c-Zr3N4 (I-43d): calculated and measured properties

Lattice constant a: calculated: PBEsol 6.704 Å; r²SCAN 6.776 Å; RPBE 6.836 Å; PBE0 6.742 Å; LDA 6.657 Å; PBE 6.782 Å; BLYP 6.916 Å; r²SCAN+rVV10 6.756 Å; optB86b-vdW 6.745 Å; PBE+D3 6.72 Å; vdW-DF3-opt2 6.74 Å; revPBE+D3 6.697 Å; HSE06 6.737 Å; vdW-DF-cx 6.722 Å | measured: 6.74 Å (powder)
Band gap: calculated: PBE0 2.25 eV; r²SCAN+D4 1.00 eV; PBEsol 0.75 eV; r²SCANh, on the r²SCAN structure 1.59 eV; AM05 0.76 eV; r²SCAN 1.01 eV; HLE17, on the r²SCAN structure 1.00 eV; vdW-DF-cx 0.77 eV; HSEsol 1.54 eV; LDA 0.76 eV; HSE06 1.56 eV; mBJ, on the r²SCAN structure 1.22 eV; GW (G₀W₀@r²SCAN) 1.16 eV; mBJ 1.20 eV | measured: 1.6 eV (cubic (c-Zr3N4))
Volume: calculated: LDA 10.54 Å³/atom; r²SCAN+D3(BJ) 10.96 Å³/atom; HSE06 10.92 Å³/atom; mBEEF 11.11 Å³/atom; rev-vdW-DF2 10.97 Å³/atom; AM05 10.73 Å³/atom; RPBE 11.41 Å³/atom; r²SCAN 11.11 Å³/atom; PBEsol 10.76 Å³/atom; MACE-MPA-0 (machine-learned potential) 11.1 Å³/atom; PBE0 10.94 Å³/atom; PBE 11.15 Å³/atom; GAM 11.59 Å³/atom; BLYP 11.81 Å³/atom | measured: 10.94 Å³/atom (diffraction)
Bulk modulus: calculated: the RPA on the bulk modulus (on r²SCAN's orbitals) 233 GPa; r²SCAN 194 GPa; PBEsol 245.5 GPa; PBE 190 GPa | measured: 224 GPa (cubic); 213 GPa (equation of state); 219 GPa (cubic (c-Zr3N4))
Density: calculated: PBE 7.02 g/cm³; r²SCAN 7.04 g/cm³; PBEsol 7.263 g/cm³; r²SCAN+rVV10 7.09 g/cm³; HSE06 7.16 g/cm³ | measured: 7.15 g/cm³ (cubic (c-Zr3N4))